We ran HSE06 on orthorhombic Ga₂S₃ [Imm2] (+1% biaxial strain parallel to (001)) and found that its calculated smallest direct gap is 2.735 eV. As measured, unstrained Ga2S3 (Cc) has a band gap of 3.2 eV.

When tetragonal Pt₃Ag [I4/mmm] is calculated with optB86b-vdW, the volume is 15.7 Å³/atom. As measured, Pt3Ag (Pm-3m) has a volume of 14.83 Å³/atom (diffraction).

When hexagonal NaAlAsH [P6₃mc] (-2% axial strain in the [112̄0] direction) is calculated with r²SCAN, the lattice constant a is 3.979 Å, the lattice constant c is 10.88 Å, the density is 2.839 g/cm³, the mean distance to the nearest neighbour is 2.044 Å, the shortest distance from Al to its first shell of neighbours is 1.658 Å and the longest distance from Al to its first shell of neighbours is 1.658 Å.

When rhombohedral GaSb [R3̄m] (uniaxial [0001] strain of +2%, laterally clamped) is calculated with r²SCAN (remark: doubtful: the gap is so narrow that the bands may be crossed or inverted), the calculated band gap is 0.08 eV. Experiment gives unstrained GaSb (zincblende, F-43m) a band gap of 0.7 eV (300 K).

When Be2Cd2STe3 [Pmm2] (on the lattice of Be2Hg2STe3) is calculated with HSE12s, the calculated band gap is 1.90 eV.

When rhombohedral ordered Cd₀.₈Zn₀.₂S₀.₄Te₀.₆ [R3m] is calculated with PET-MAD-S 1.6 (machine-learned potential), the energy of formation is -0.64 eV/atom.

We ran rev-vdW-DF2 on triclinic ordered In₀.₅Ga₀.₂₅Al₀.₂₅Sb₀.₂₅As₀.₇₅ [P1] and found that its energy of mixing from In2GaAlAs4 and In2GaAlSb4 in the I-4 structure is 14.13 meV/atom.

We ran PET-OMAD-S (machine-learned potential) on monoclinic In₂Ga₅P₄As₃ [Cm] and found that its bulk modulus is 67 GPa.

When zinc-blende HgSe is calculated with r²SCAN, the highest zone-centre vibration of the computed cell is 164.9 cm⁻¹.

When Rb2AuI [R-3m] is calculated with BLYP, the volume is 52.7 Å³/atom.

We ran r²SCAN+rVV10 on monoclinic ordered Cd₀.₂₅Hg₀.₇₅S₀.₂₅Se₀.₇₅ [Pm] and found that its volume is 28.2 Å³/atom.

When tetragonal LuScCu₂O₂Se₂ [P4mm] is calculated with MACE-MPA-0 (machine-learned potential), the volume is 15.7 Å³/atom.